Computed values

formula  symmetry  method  mean atomic volume [A^3/atom]  observed
Ba3V2O7  I4/mmm, #139  HSE06  13.9  -
tetragonal garnet calcium metagermanate  -  r2SCANh  12.0  CaGeO3 (Pnma): volume 10.32 Å³/atom (diffraction)
MgV3O9  C2/c, #15  r2SCAN+U  15.9  -
Li5NbO5  P-1, #2  HSE06  9.8  -
cubic BaCl2  Fm-3m  r2SCAN+rVV10  32.3  volume 32.95 Å³/atom (diffraction)
MnPdO4  P2/m, #10  r²SCAN  9.8  -
Sc3TaN4  P63/mmc, #194  r²SCAN  11.0  -
Mg3As2  Ia-3  r²SCAN  23.5  volume 23.43 Å³/atom (diffraction)